DFT results

At the PET-OMat-S (machine-learned potential) level, a 2D sheet of TiGePTe$_2$ (remark: without LO-TO splitting) shows a highest zone-center phonon frequency of 275 cm⁻¹.
At the PBE level, orthorhombic ScTaO$_4$ (scandium orthotantalate) (Cmmm) (remark: without LO-TO splitting) shows a highest zone-center phonon frequency of 794 cm⁻¹.
At the SevenNet-l3i5 (machine-learned potential) level, orthorhombic Pb$_2$ZrTiO$_6$ (lead zirconate titanate 50/50) (Pmm2) (remark: without LO-TO splitting) shows a highest zone-center phonon frequency of 716 cm⁻¹.
At the PBE level, δ-titanium(III) nitride (uniaxial [001] strain of +2%, laterally clamped) (remark: without LO-TO splitting) shows a highest zone-center phonon frequency of 503 cm⁻¹.
According to PBE, tetragonal SnTiSr$_2$O$_6$ (P4/mbm) (remark: without LO-TO splitting) has a highest zone-center phonon frequency of 749 cm⁻¹.
According to WC, cubic Zn$_3$V (Pm$\bar{3}$m) ((001) biaxial strain, ε = -3%) (remark: without LO-TO splitting) has a highest zone-center phonon frequency of 322 cm⁻¹.
According to MACE-MPA-0 (machine-learned potential), rhombohedral SnBi$_2$PbO$_6$ (R32) (remark: without LO-TO splitting) has a highest zone-center phonon frequency of 557 cm⁻¹.
At the PET-OMat-S (machine-learned potential) level, orthorhombic GaB$_2$As$_3$ (Imm2) ((001) biaxial strain, ε = -0.5%) (remark: without LO-TO splitting) shows a highest zone-center phonon frequency of 624 cm⁻¹.
At the PBEsol level, rock-salt CrN (Fm-3m) (remark: not the ground state; without LO-TO splitting) shows a highest zone-center phonon frequency of 281 cm⁻¹. In experiments on CrN (Fm-3m), the highest zone-centre phonon is 403 cm⁻¹ (film, 300 K, far-infrared ellipsometry).
At the PBEsol level, rocksalt vanadium(IV) carbide (at 20 GPa) (remark: without LO-TO splitting) shows a highest zone-center phonon frequency of 634 cm⁻¹.
At the PET-MAD-S 1.6 (machine-learned potential) level, tetragonal Hf$_2$SeSCl$_4$ (P4/mmm) (remark: without LO-TO splitting) shows a highest zone-center phonon frequency of 489 cm⁻¹.
According to MACE-MPA-0 (machine-learned potential), orthorhombic HfZrPb$_2$O$_6$ (Pmm2) (remark: without LO-TO splitting) has a highest zone-center phonon frequency of 691 cm⁻¹.